Computed values

PET-OMat-S (machine-learned potential) gives orthorhombic O8TiVW2 (Pmmm, No. 47) (remark: doubtful: it relaxed to a cell whose proportions differ from the given one's by over 8%) a volume of 11.5 Å³/atom.
DFT (PBE) predicts that tetragonal O3PbZr (I4/m, No. 87) has a calculated band gap of 2.31 eV.
PET-OMat-S (machine-learned potential) gives rhombohedral CoFe2Mn (R-3m, No. 166) an elastic constant C44 of 82.83 GPa, a Poisson's ratio (Hill average) of 0.126, a longitudinal speed of sound in a polycrystal of 4.946 km/s, a transverse speed of sound in a polycrystal of 3.236 km/s and an elastic Debye temperature of 482.1 K.
DFT (LDA) gives rhombohedral CNbSiV (R3m, No. 160) (on the lattice of TaNbCSi) a density of states within about 0.2 eV of the Fermi level of 0.870 states/eV per atom and a mean Fermi velocity of 3.519 10⁵ m/s.
DFT (PBEsol) predicts that cubic AlF3 has a Poisson's ratio (Hill average) of 0.243, a longitudinal speed of sound in a polycrystal of 8.915 km/s, a transverse speed of sound in a polycrystal of 5.191 km/s and an elastic Debye temperature of 755.3 K.
DFT (PBE) gives monoclinic Cu5MgS6 (Cm, No. 8) a volume of 18.6 Å³/atom.
DFT (PBEsol) predicts that tetragonal CoFe2Pt (P4/mmm, No. 123) (remark: not the ground state) has a volume of 12.0 Å³/atom.
DFT (PBE) gives 6H-SZn (-4.5% biaxial strain in the (0001) plane) a volume of 18.9 Å³/atom. As measured, unstrained SZn (8-layer polytype, P63mc) has a volume of 19.71 Å³/atom (diffraction).
rev-vdW-DF2 gives trigonal ordered In0.5Ga0.5As0.75Sb0.25 (P3m1, No. 156) a formation energy of -0.14 eV/atom.
DFT (PBE) gives monoclinic ordered Hf0.5Zr0.5O2 (Pc, No. 7) (+1.5% biaxial strain in the (100) plane) a longest distance from O to its first shell of neighbours of 2.339 Å and a strain normal to the (100) plane of -1.083 %.
DFT (PBEsol) predicts that monoclinic NbO4Y (P21, No. 4) (at 6 GPa) has a calculated smallest direct gap of 2.624 eV. When NbO4Y (C2/c) at ambient pressure is measured, the optical gap is 4.4 eV (luminescence excitation spectrum).
DFT (r2SCAN) gives MoSSe (P63mc) a calculated smallest direct gap of 1.702 eV.
DFT (PBE) predicts that LiPt7 (Fm-3m) (+1.6% uniaxial strain along [110]) has a density of states within about 0.2 eV of the Fermi level of 1.163 states/eV per atom, an energy relative to the unstrained cell of 2.446 meV/atom and a uniaxial stress, positive in tension of 3.130 GPa.
PET-MAD-S 1.6 (machine-learned potential) gives rhombohedral ordered Al0.8Ga0.2N (R3m, No. 160) (+0.8% biaxial strain in the (0001) plane) a volume of 10.8 Å³/atom.
DFT (PBEsol) gives hexagonal ordered Mg0.5Zn0.5 (P-6m2, No. 187) (-0.75% biaxial strain in the (0001) plane) a lowest optical phonon at the zone centre (negative if imaginary) of 167.0 cm⁻¹.
DFT (LDA) predicts that a sheet of CdI2 (+3% biaxial strain in its plane) has an energy relative to the unstrained cell of 10.20 meV/atom and a mean in-plane stress, positive in tension of 1.053 N/m.
DFT (r2SCAN) predicts that monoclinic ordered Zn0.25Cd0.75S (Cm, No. 8) (P1 order with 46% unlike pairs) has a density of 4.620 g/cm³, a mean distance to the nearest neighbour of 2.429 Å, a lattice constant a of 13.29 Å, a lattice constant b of 8.142 Å, a lattice constant c of 9.675 Å and a β of the conventional cell of 133.2 °.
hybrid DFT (HSE06) predicts that a 2D sheet of SSn (on the lattice of SnSe) has a calculated smallest direct gap of 2.026 eV.
WC predicts that orthorhombic Fe6Ga6Hf (Immm, No. 71) (+3% biaxial strain in the (001) plane) has a net magnetic moment of 0.83 μB/atom.
DFT (PBEsol) predicts that tetragonal O2RhS2Sr2 (I4/mmm, No. 139) has a net magnetic moment of 0.15 μB/atom.
DFT (r2SCAN) gives tetragonal ordered In0.75Ga0.25Se (I-42m, No. 121) a volume of 27.2 Å³/atom.
DFT (PBE) gives a sheet of SnGeSe2 (remark: doubtful: the k-points may have missed a band edge, or a crossing of bands) a calculated smallest direct gap of 1.242 eV.
PBE+D3(BJ) predicts that GaAl3O6 (R3) (+1.5% biaxial strain in the (11-20) plane) (remark: doubtful) has a hole mass (harmonic mean over directions) of 1.733 m_e.
hybrid DFT (HSE06) predicts that tetragonal CuN2RbSc (P-4m2, No. 115) has a net magnetic moment of 0.20 μB/atom.